Comparing methods with experiment: superconducting temperature

LaIrGe (I41md)
- expt.: 1.64 K (tI12 (LaPtSi))
- calculated, r2SCAN: 0 K
- calculated, anisotropic Eliashberg theory in PBEsol: 2.7 K
- calculated, isotropic Eliashberg theory in r2SCAN: 0 K

BaHg (Pm-3m)
- expt.: 2.32 K (CsCl type)
- calculated, isotropic Eliashberg theory in PBEsol: 0.3 K
- calculated, anisotropic Eliashberg theory in PBEsol: 0.3 K
- calculated, anisotropic Eliashberg theory in r2SCAN: 0.4 K

LaB6 (Pm-3m)
- expt.: 0.1 K (powder, high-purity)
- calculated, isotropic Eliashberg theory in PBEsol: 0 K
- calculated, r2SCAN: 0 K
- calculated, anisotropic Eliashberg theory in PBEsol: 0 K

cubic Laves phase ZrMo2
- expt.: 0.13 K (Laves)
- expt.: 0.125 K (C-15)
- calculated, r2SCAN: 0 K

SrPtAs (P63/mmc)
- expt.: 2.4 K (by magnetisation, on a polycrystal)
- calculated, r2SCAN, by Allen and Dynes formula: 4.4 K
- calculated, r2SCAN, by McMillan's formula: 4.3 K
- calculated, r2SCAN: 4.1 K

Nb2CAs MAX phase (P63/mmc)
- expt.: 2 K (roughly)
- calculated, isotropic Eliashberg theory in r2SCAN: 1 K
- calculated, r2SCAN: 1 K
- calculated, r2SCAN, by Allen and Dynes formula: 1.2 K

SrPd2P2 (I4/mmm)
- expt.: 0.7 K (ThCr2Si2 type)
- calculated, r2SCAN, by McMillan's formula: 1.4 K
- calculated, r2SCAN: 1.2 K
- calculated, anisotropic Eliashberg theory in r2SCAN: 1.6 K

SrPdGe3 (I4mm)
- expt.: 1.49 K (BaNiSn3 type, heat capacity)
- expt.: 1.5 K (BaNiSn3 type, polycrystal, resistivity)
- calculated, isotropic Eliashberg theory in PBEsol: 0.5 K
- calculated, anisotropic Eliashberg theory in PBEsol: 0.6 K
- calculated, r2SCAN: 1.1 K

RhPb2 (I4/mcm)
- expt.: 2.66 K (C16)
- calculated, anisotropic Eliashberg theory in r2SCAN: 1.3 K
- calculated, anisotropic Eliashberg theory in PBEsol: 0.9 K
- calculated, isotropic Eliashberg theory in r2SCAN: 1.2 K

Nb3Se4 (P63/m)
- expt.: 2 K (Nb3Te4 type)
- expt.: 2.31 K
- calculated, r2SCAN, by Allen and Dynes formula: 5.3 K
- calculated, r2SCAN: 4.6 K
- calculated, r2SCAN, by McMillan's formula: 5.1 K

rock-salt LaS (Fm-3m)
- expt.: 0.84 K
- calculated, r2SCAN, by Allen and Dynes formula: 0.39 K
- calculated, r2SCAN: 0.34 K
- calculated, isotropic Eliashberg theory in r2SCAN: 0.3 K

MnP-type PtGe (Pnma)
- expt.: 0.4 K (B31)
- calculated, PBEsol + SOC: 0 K
- calculated, r2SCAN: 0 K
- calculated, anisotropic Eliashberg theory in PBEsol: 0 K

MoNiP (P-62m)
- expt.: 15.5 K (Fe2P type, resistivity)
- calculated, r2SCAN, by McMillan's formula: 9.7 K
- calculated, r2SCAN: 9.1 K
- calculated, r2SCAN, by Allen and Dynes formula: 10 K

hexagonal TaSi2
- expt.: 0.35 K (on a single crystal)
- expt.: 0.353 K
- calculated, r2SCAN, by Allen and Dynes formula: 0.32 K
- calculated, r2SCAN, by McMillan's formula: 0.32 K
- calculated, r2SCAN: 0.27 K

CuCo2S4 (Fd-3m)
- expt.: 4.2 K (by resistivity, susceptibility and heat capacity, on a polycrystal)
- calculated, r2SCAN: 2.1 K
- calculated, r2SCAN, by Allen and Dynes formula: 2.5 K
- calculated, r2SCAN, by McMillan's formula: 2.5 K

ThTl3 (Pm-3m)
- expt.: 0.87 K
- calculated, isotropic Eliashberg theory in PBEsol: 0.2 K
- calculated, anisotropic Eliashberg theory in r2SCAN: 0.3 K
- calculated, isotropic Eliashberg theory in r2SCAN: 0.3 K